{"formula": "Cs₃NbO₈", "sg": "I4̄2m", "xc": "vdW-DF-cx", "conduction-band effective mass [m_e]": 1.86}
{"formula": "SrHf₃O₆", "sg": "P4/mmm", "xc": "PBEsol", "formation energy [eV atom⁻¹]": -2.75}
{"formula": "MnLi", "sg": "Pm3̄m", "case": "lattice fixed to that of MnV", "xc": "PBEsol", "total magnetic moment per atom [μB/atom]": 1.64}
{"formula": "3R-molybdenum diselenide", "sg": "R3m", "experimental value": "MoSe2 (2H, P63/mmc): highest zone-centre phonon = 353 cm⁻¹ (few layers, film, 2 layers, 300 K, confocal Raman)", "xc": "GFN1-xTB (tight binding)", "remark": "doubtful: it relaxed to a cell whose proportions differ from the given one's by over 8%; without LO-TO splitting", "highest Γ-point phonon frequency [1/cm]": 290}
{"formula": "ScAlO₃ (scandium aluminate)", "sg": "R32", "case": "biaxial ε∥ = +1.5%, (112̄0) plane", "experimental value": "unstrained ScAlO3 (Pnma): volume = 9.30 Å³/atom (283 K, diffraction)", "xc": "MACE-MPA-0+D3(BJ) (machine-learned potential)", "volume per atom [Å³ per atom]": 10.3}
{"formula": "KLaRu₂S₆", "sg": "P4/mmm", "xc": "MACE-MPA-0 (machine-learned potential)", "volume per atom [Å³ per atom]": 20.7}
{"formula": "rhombohedral bismuth ferrite", "sg": "R3c", "case": "-2% uniaxial strain parallel to [0001]", "experimental value": "BiFeO3 (R3c): ordered moment = 3.9 μB (for Fe, give or take 0.2, including the spin that spreads onto neighbouring oxygen, at 5 K, by inelastic neutron scattering, on a single crystal)", "xc": "PBE+U", "largest atomic spin magnetic moment [μ_B]": 4.119}
{"formula": "Cu₂ScAlO₄", "sg": "P3̄m1", "xc": "GW (G₀W₀@PBE)", "computed smallest valence-to-conduction band gap at the same k-point [eV]": 3.522}
{"formula": "HfMoN₂", "sg": "P6̄m2", "xc": "optB88-vdW", "wavenumber of the lowest-lying optical phonon at the Brillouin zone centre (negative if imaginary) [1/cm]": 81.88}
{"formula": "proustite silver thioarsenite", "case": "+3% uniaxial strain parallel to [0001]", "xc": "PBEsol", "mean transverse strain ε_trans [%]": -1.106}
{"formula": "MnAuNiIn", "sg": "F4̄3m", "xc": "PBEsol", "volume per atom [Å³ per atom]": 15.4}
{"formula": "MgSnN₂ (magnesium tin nitride)", "sg": "R3m", "experimental value": "MgSnN2 (alloy, Fm-3m): band gap = 2.3 eV", "xc": "r²SCAN", "remark": "doubtful: the gap is so narrow that the bands may be crossed or inverted", "computed smallest valence-to-conduction band gap at the same k-point [eV]": 0.120}
{"formula": "Mn6SnGeC2", "sg": "P4/mmm", "case": "-4.5% biaxial strain in the (001) plane", "xc": "LDA", "computed electronic band gap [eV]": 0.00}
{"formula": "MnFeCo3Ni3", "sg": "P-4m2", "xc": "PBEsol", "volume per atom [Å³ per atom]": 10.6}
{"formula": "ZnTa₂O₆ (zinc tantalate)", "sg": "P4₂/mnm", "case": "-0.8% uniaxial strain parallel to [110]", "experimental value": "unstrained ZnTa2O6 (Pbcn): volume = 11.32 Å³/atom (diffraction)", "xc": "PBE", "volume per atom [Å³ per atom]": 11.8}
{"formula": "PbCdSSe", "sg": "P4/mmm", "xc": "PBE", "computed electronic band gap [eV]": 0.00}
{"formula": "Ge₂SiN₄", "sg": "Cc", "case": "(100) in-plane biaxial strain of +3%, no out-of-plane cell relaxation", "xc": "PBEsol", "conduction-band effective mass [m_e]": 0.26}
{"formula": "NaCuV₂O₆", "sg": "C2/c", "xc": "PBE+U", "formation energy [eV atom⁻¹]": -2.11}
{"formula": "GaSbCl₃I₃", "sg": "P3", "xc": "RPBE+D3", "hole effective mass mh* harmonically averaged over directions [m_e]": 1.117}
{"formula": "Rb4HfSe4", "sg": "P-43m", "xc": "MACE-MPA-0 (machine-learned potential)", "shear modulus (VRH average) [GPa]": 8.87, "modulus of elasticity (Hill average) [GPa]": 22.28, "C11 [GPa]": 29.13, "C12 [GPa]": 8.19, "C44 [GPa]": 7.94}
{"formula": "W2Se3S", "case": "sheet, +2.4% biaxial strain in its plane", "xc": "r²SCAN", "conduction-band effective mass [m_e]": 0.30}
{"formula": "double perovskite MgLa₂TiO₆", "experimental value": "volume = 12.10 Å³/atom (diffraction)", "xc": "PET-OMat-S (machine-learned potential)", "volume per atom [Å³ per atom]": 12.5}
{"formula": "BiNbO2", "sg": "R-3m", "case": "on the lattice of ScNbO2", "xc": "PBEsol", "D(E) averaged from about 0.2 eV below to about 0.2 eV above EF [states/eV per atom]": 0.307, "mean carrier speed at the Fermi energy [10⁵ m/s]": 3.496}
{"formula": "TlGaCl₂Br₂", "sg": "C2/m", "xc": "LDA", "remark": "doubtful: it includes the strain energy of another functional's geometry", "formation energy [eV atom⁻¹]": -1.08}